Calculated properties

Task: estimate the r2SCAN meta-GGA result for Cu2BiYTe4 [#10].
Answer: V/N 29.0 Å3/atom

Task: estimate the mBEEF result for In4Pd4Co4Zr3Hf [#215] (cell parameters taken from HfZr3Co4Ni4In4).
Answer: average DOS within approximately ±0.4 eV of the Fermi level 0.307 states/eV per atom, spin polarization P close to the Fermi level 35.87 % and largest local spin magnetic moment μ_spin 1.659 μB

Task: estimate the HSE06+BSE result for AlCrAc2O6 [#123] (remark: not the ground state).
Answer: binding energy of the lowest zero-momentum exciton 2.381 eV

Q: What does AM05 give for Pd4RuSc5 [#123]?
A: The average DOS within approximately ±0.2 eV of the Fermi level is 0.528 states/eV per atom.

Task: estimate the DFT (PBEsol) result for rocksalt RbF [#225].
Answer: average ε∞ 2.143, n∞ (orientational average) 1.464 and birefringence (ne − no) 0.000
In the lab, it shows an electronic permittivity of 1.93 (293 K) and a refractive index of 1.398 (NaCl type, at 589 nm, 291 K).

Q: What does MACE-MPA-0 (machine-learned potential) give for CoZnK2H6 [#164]?
A: The Voigt–Reuss–Hill shear modulus is 18.41 GPa, the polycrystalline Young's modulus (Hill) is 45.24 GPa, the stiffness matrix element C11 is 40.79 GPa, the stiffness matrix element C12 is 11.42 GPa, the stiffness matrix element C13 is 0.04 GPa and the stiffness matrix element C33 is 189.3 GPa.

Task: estimate the r2SCAN meta-GGA result for AlY3La4O12 [#2] (+1.2% equibiaxial strain in (100)).
Answer: longest Al bond length in the first coordination shell 2.053 Å and lattice strain perpendicular to the (100) planes -1.096 %

Q: What does DFT (PBEsol) give for Ga5Ni2Pt2Ru [#99] (pressurized to 6 GPa)?
A: The V/N is 12.9 Å3/atom.

Task: estimate the DFT (PBEsol) result for GaRu3Ge2 [#191] (P6/mmm ordered phase, 30% dissimilar pairs).
Answer: V/N 16.5 Å3/atom

Task: estimate the r2SCAN meta-GGA result for GaAgTe2 [#140].
Answer: ρ 6.721 g/cc, mean nearest-neighbour (NN) spacing 2.811 Å, cell parameter a 8.029 Å, c 6.636 Å and ⟨dNN⟩ (Ag site, 10-fold coordination) 3.367 Å
Experimentally, GaAgTe2 (chalcopyrite, I-42d) has a density of 6.08 g/cm³ (298 K).

Q: What does HSE06+D3 give for C3H4I2O2 [P21/c]?
A: The shortest center-to-vertex distance in the I coordination polyhedron is 2.133 Å and the longest I bond length in the first coordination shell is 2.143 Å.

Task: estimate the HSE06 hybrid DFT result for zircon-type CrLuO4 (alternating spin-up and spin-down (001) planes) (remark: doubtful).
Answer: calculated Eg (direct) 2.078 eV

Q: What does DFT (PBEsol) give for Cu2EuBaSe2F2 [#99] (-1% equibiaxial strain in (001))?
A: The magnetic moment per atom is 0.87 μB/atom.

Task: estimate the DFT (PBEsol) result for SnS [#194].
Answer: average DOS within approximately ±0.2 eV of the Fermi level 0.206 states/eV per atom, Fermi velocity averaged over the Fermi surface 6.457 10⁵ m/s and energy relative to the Imm2 phase 54.51 meV/atom

Task: estimate the r2SCAN+rVV10 result for Au4HfScSi2 [#38].
Answer: average DOS within approximately ±0.2 eV of the Fermi level 0.264 states/eV per atom

Task: estimate the mBEEF result for Au3Ta [#221].
Answer: V/N 17.1 Å3/atom

Q: What does HSE06+D3(BJ) give for C4Cl4S3 [#2]?
A: The calculated bandgap is 3.04 eV.

Task: estimate the DFT (PBEsol) result for Si2BGe [#12] (cell parameters taken from Si2CGe).
Answer: Fermi velocity averaged over the Fermi surface 8.133 10⁵ m/s

Task: estimate the PET-OMAD-S (machine-learned potential) result for HgZnSe2 [Cm] (Cm order with 54% unlike pairs).
Answer: formation energy per atom -0.42 eV atom⁻¹

Q: What does PET-OMat-S (machine-learned potential) give for ordered Sn0.2Ge0.8Se [#71] (+1% strain applied along the [001] axis)?
A: The V/N is 23.9 Å3/atom.

Task: estimate the r2SCAN meta-GGA result for Pd3NiFe12 [#221].
Answer: calculated bandgap 0.00 eV

Q: What does r2SCAN meta-GGA give for MoWIr6Ge8 [R3] (at 16 GPa)?
A: The relative volume change is -9.166 %.

Q: What does DFT-LDA give for AlCaCl6 [#225]?
A: The average DOS within approximately ±0.2 eV of the Fermi level is 0.903 states/eV per atom.

Q: What does SevenNet-l3i5 (machine-learned potential) give for Mn3Au11 [C2/m]?
A: The bulk modulus B is 83 GPa.